crystal; space group; experiment; functional; remark; result
trigonal Al2 O8 P1 V1; P3_121; -; r2SCAN+U; -; formation enthalpy -2.85 eV/atom
tetragonal Cr3 Mn2 O10; P4_2/mnm; -; r2SCAN+U; the magnetic order is undecided; magnetization M 0.00 μB per atom
orthorhombic Mg1 Mn3 Sr1 Te5; C222_1; -; r2SCAN meta-GGA; -; "maximal altermagnetic spin-splitting energy 0.39 eV; average altermagnetic spin splitting 0.071 eV; E(lowest non-altermagnetic order) − E(lowest altermagnetic order) 4.7 meV per magnetic atom"
tetragonal Ba2 Cl3 Te1; I4/mmm; -; r2SCAN meta-GGA; -; formation enthalpy -2.53 eV/atom
orthorhombic Ce1 Pt1 Sn1; Cmc2_1; Ce1 Pt1 Sn1 (Pna21): volume = 23.07 Å³/atom (diffraction); r2SCAN meta-GGA; -; mean atomic volume 23.9 Å³ per atom
LiBeF3; I41/a; -; r2SCAN0; -; theoretical E_gap 12.35 eV
orthorhombic Cl6 Li1 Mn2 Na1; Pmn2_1; -; r2SCAN meta-GGA; -; magnetization M 0.00 μB per atom
CaCoO2; Fd-3m; -; r2SCAN+U; -; "largest atomic magnetic moment 2.65 Bohr magnetons; J_s 0.76 T; magnetic energy difference ΔE = E_other − E_FM (lowest-energy other order) 1 meV per magnetic atom"
trigonal Cd1 Mg2 P2; P-3m1; -; r2SCAN+rVV10; -; "mass density 3.70 g/cm³; formation energy with respect to competing phases 68 meV/atom; cohesive energy 2.92 eV/atom"
orthorhombic B1 Eu1 Ga1 S4; I222; -; r2SCAN meta-GGA; -; formation enthalpy -1.17 eV/atom
RbAl2I7; I41; -; DFT (PBE); -; magnetization M 0.00 μB per atom
orthorhombic Ag1 Cs1 Mn1 O3; Pbcm; -; r2SCAN+U; -; formation enthalpy -1.45 eV/atom